Computed values

At the r²SCAN level, a Cl atom occupying an O lattice site (Cl_O) (site 2 of 3) in MoZrO5 [C2/c, No. 15] (1 out of 20) (remark: doubtful: the result may have an error that comes from the set-up or the analysis) shows a largest atomic spin magnetic moment of 0.463 Bohr magnetons.
At the r²SCAN level, a Cd atom occupying an Al lattice site (Cd_Al) in AlCo4Nb [F-43m, No. 216] (1 out of 4) shows an energy of substitution of 1.28 eV.
According to WC, Co2TiP2 [P-3m1, No. 164] has an electronic density of states near the Fermi level (within about 0.4 eV) of 0.746 states/eV per atom.
According to r²SCAN, a Ni atom occupying a Pt lattice site (Ni_Pt) (site 4 of 7) in Cu5Pt7 [P4mm, No. 99] (dopant: Ni, 7.14%) has an electronic density of states near the Fermi level (within about 0.4 eV) of 0.904 states/eV per atom, a degree of spin polarisation around EF of -13.50 %, a total magnetic moment per cell of 2.926 Bohr magnetons and a largest atomic spin magnetic moment of 0.987 Bohr magnetons.
At the HSE06 level, WTaB [P4/mbm, No. 127] shows an electronic density of states near the Fermi level (within about 0.4 eV) of 0.310 states/eV per atom.
According to HSE06, an In atom occupying a Co lattice site (In_Co) in ZrCo2Si2 [I4/mmm, No. 139] (1 out of 10) (remark: doubtful: it includes the strain energy of another functional's geometry) has an energy of substitution of 3.38 eV.
At the HSE06 level, InPd2Ti2 [P4/mbm, No. 127] (remark: doubtful: it includes the strain energy of another functional's geometry) shows a heat of formation of -0.60 eV atom⁻¹.
According to r2SCAN+SOC, neutral B at an interstitial site (B_i) in Au2RhY [P4/mmm, No. 123] (vs. pure elements, 32 atoms/cell) (remark: doubtful: it includes the strain energy of another functional's geometry) has a ΔEf of 1.04 eV.
At the GGA-PBEsol level, the (100) surface of Ca3Cu2Al7 [C2/m] (9.0 Å film) shows a vacuum work function of 3.59 eV.
According to HSEsol, cobalt disulphide [Pa-3, No. 205] has a total magnetic moment per atom of 0.33 μB/atom. Measurements on CoS2 (Pa-3) find a saturation moment per atom of 0.3 μB (pyrite).
According to HSE06, Ag2GeS3 [Cm, No. 8] has a calculated maximum gap around the Fermi energy of 1.706 eV and a calculated HOMO-LUMO gap of 1.706 eV. When Ag2GeS3 (Cmc21) is measured, the band gap is 2.04 eV (powder, UV-vis diffuse reflectance).
According to HSE06+D3(BJ), a P atom occupying a Se lattice site (P_Se) (site 2 of 4) in Sn2ZrHfSe8 [P-3m1, No. 164] (1 out of 24) (remark: doubtful: a hybrid seldom loses a moment, so this one has probably kept a false state from its start) has a calculated maximum gap around the Fermi energy of 0.829 eV, a calculated HOMO-LUMO gap of 0.000 eV, a total magnetic moment per cell of 0.000 Bohr magnetons and a largest atomic spin magnetic moment of 0.001 Bohr magnetons.